Calculated properties

Q: What does vdW-DF3-opt2 give for TlAsO3 (R-3, no. 148)?
A: The ρ is 6.68 g cm⁻³ and the formation energy with respect to competing phases is -30 meV atom⁻¹.

Q: What does r²SCAN+rVV10 give for RbCu2Si (Cmmm, no. 65)?
A: The net magnetic moment μ is 0.00 μ_B/atom.

Q: What does r²SCAN+rVV10 give for Ba3BiAlO3 (P2_1/m, no. 11)?
A: The ρ is 5.66 g cm⁻³, the formation energy with respect to competing phases is 22 meV atom⁻¹ and the cohesive energy Ec is 5.26 eV atom⁻¹.

Q: What does HSE06 defect energies in mass action give for aluminum-doped 4H-SiC with a doping concentration of 10^20.7 cm⁻³, annealed at 1200 °C after growth at 2200 °C, an anion share of 1 and a hydrogen pressure of 10^−1 bar (remark: hydrogen from H2 or its compound with the anion, whichever gives it the lower chemical potential)?
A: The base-10 logarithm of the hole concentration per cm³ is 20.36, the log10 of the compensating charge concentration in cm⁻³ is 19.27, the log₁₀ solid solubility (cm⁻³) is 20.30 and the chemical-potential supersaturation is 0.460 eV.

Task: estimate the DFT (r2SCAN) result for ilmenite-type sodium bismuthate(V).
Answer: ρ 6.49 g cm⁻³, formation energy with respect to competing phases -20 meV atom⁻¹ and cohesive energy Ec 3.65 eV atom⁻¹
When it is measured, the density is 6.5 g/cm³ (given as relative density).

Task: estimate the PBE with harmonic transition-state theory and trapping result for hydrogen in iridium with 200 ppm of rhodium at 530°C.
Answer: log10 permeability (mol/m/s/Pa^0.5) -15.72

Q: What does DFT (PBEsol) give for Re3As7 (Im-3m, no. 229) (compare: mixture)?
A: The volume V from the PBE functional revised for solids (PBEsol) is 16.74 Å³/atom and the PBEsol formation energy is -0.119 eV atom⁻¹.
As measured, Re3As7 (Im-3m) has a volume of 16.54 Å³/atom (diffraction) and a formation enthalpy of -22.8 kcal/mol (298 K).

Q: What does r²SCAN+rVV10 give for MnBrCl (Pmm2)?
A: The net magnetic moment μ is 0.00 μ_B/atom.

Task: estimate the DFT (r2SCAN) result for the (100) surface of NaGa4 (I4/mmm).
Answer: work function φ 3.86 eV

Task: estimate the DFT (PBE) result for CsLi2Pt3 (11-20) (P6/mmm, no. 191).
Answer: work function φ 3.45 eV

Q: What does DFT (r2SCAN) give for MnP-type iron monoarsenide?
A: The largest atomic magnetic moment is 2.03 μB, the volume magnetization μ0M is 0.00 T, the absolute DOS spin polarization at EF is 0.0 % and the magnetic energy difference ΔE = E_other − EFM (lowest-energy other order) is -148 meV per magnetic atom.
In experiments on it, the ordered moment is 0.5 μB (orthorhombic MnP-type, powder, for Fe, 12 K, neutron diffraction).

Q: What does DFT (r2SCAN) give for La2MgZrO6 (P2_1/c, no. 14)?
A: The ρ is 6.13 g cm⁻³, the formation energy with respect to competing phases is 4 meV atom⁻¹ and the cohesive energy Ec is 6.83 eV atom⁻¹.

Q: What does DFT (PBE) give for the (110) surface of Th2S3 (Pnma)?
A: The surface formation energy is 0.65 J/m^2.

Task: estimate the r²SCAN+rVV10 result for ScAl2Te4 (R-3m, no. 166).
Answer: ρ 4.66 g cm⁻³, formation energy with respect to competing phases 84 meV atom⁻¹, cohesive energy Ec 3.85 eV atom⁻¹ and total DOS at the Fermi energy 0.43 per eV per atom

Task: estimate the VASP (PBE, half hole) result for H–Si(O)(O)–CH2–Si–H dimers.
Answer: Si 2p chemical shift for the left atom 2.93 eV and Si(2p) core-electron binding energy shift at the right atom 0.79 eV

Task: estimate the hybrid DFT (HSE06) result for BaIn2O4 (P2/c, no. 13).
Answer: calculated direct band gap 3.72 eV
As measured, BaIn2O4 (monoclinic, P21/c) has a band gap of 2.8 eV (powder, diffuse reflectance).

Q: What does r²SCAN+rVV10 give for Ba2ScAuSi2 (001) (P-4m2, no. 115)?
A: The work function φ is 1.98 eV.

Q: What does DFT (r2SCAN) give for NaSr3NbO6 (R-3c, no. 167)?
A: The mean atomic volume is 14.5 Å³/atom.

Task: estimate the r²SCAN+rVV10 result for a (20-21) slab of silver aluminum disulfide (AgAlS2) (P3m1, no. 156).
Answer: surface formation energy 0.58 J/m^2

Q: What does r²SCAN+rVV10 give for RbKPt4 (F-43m)?
A: The net magnetic moment μ is 0.00 μ_B/atom.

Q: What does DFT (r2SCAN) give for K3MoO4(OH) (Cc, no. 9)?
A: The ρ is 2.87 g cm⁻³, the formation energy with respect to competing phases is 10 meV atom⁻¹ and the cohesive energy Ec is 4.49 eV atom⁻¹.

Task: estimate the r²SCAN+rVV10 result for pyrochlore cadmium pyroantimonate (211).
Answer: semilocal ionization energy 7.15 eV and semi-local DFT electron affinity (EA) 5.79 eV

Task: estimate the r²SCAN+rVV10 result for 2H-AuAlO2 (P63/mmc).
Answer: mean atomic volume 11.0 Å³/atom

Task: estimate the DFT code (PBEsol) result for HfO2: the (−111) surface of monoclinic HfO2 with 3 O and 2 H added, structure e80cf7.
Answer: E − E_initial -1.52 eV

Task: estimate the HSE (33% exact exchange) defect energies in mass action result for 10^17 cm⁻³ Zn-doped GaP from growth at 900 °C and anion share 0.
Answer: base-10 logarithm of the hole concentration per cm³ 16.97

Task: estimate the VASP (PBEsol with hybrid band edges) result for CuI, doped with 10^15 cm⁻³ Li, grown at 250 °C with anion share 1.
Answer: base-10 logarithm of the hole concentration per cm³ 19.19 and log10 of the compensating charge concentration in cm⁻³ 16.81

Q: What does our DFT code (r²SCAN) give for WS2-based alloy (MoS2 fraction: 20%, dopant: Nb, doping level: 10^20.6/cm³, growth temp.: 1000 °C, anion share: 0.8) (remark: an upper limit)?
A: The log10 of the compensating charge concentration in cm⁻³ is 12.

Q: What does RPBE give for ZrV2Ru5Ge2 (0001) (R-3m, no. 166) (remark: on the Zr side of (0001), with the saddle 0.25 eV below the gas)?
A: The activation barrier Ea for dissociating gaseous N2 on the surface, calculated with the RPBE functional is 0.00 eV.

Task: estimate the GW (G₀W₀@r²SCAN) result for GaAl3O6 (R3, no. 146).
Answer: calculated VBM–CBM gap 8.17 eV
Measurements on GaAl3O6 (alloy, R-3c) find a band gap of 7.88 eV (film, XPS energy-loss onset).

Q: What does HSE06+D3 give for TaTeF2 (Immm)?
A: The calculated direct band gap is 1.57 eV, the ρ is 7.32 g cm⁻³ and the formation energy with respect to competing phases is 177 meV atom⁻¹.

Task: estimate the DFT (r2SCAN) result for the (0001) surface of CsBa2PtAg4 (R-3m) (another cut).
Answer: surface formation energy 0.41 J/m^2

Q: What does DFT (r2SCAN) give for Na3LiMo2O8 (R-3m)?
A: The ρ is 3.70 g cm⁻³ and the cohesive energy Ec is 5.01 eV atom⁻¹.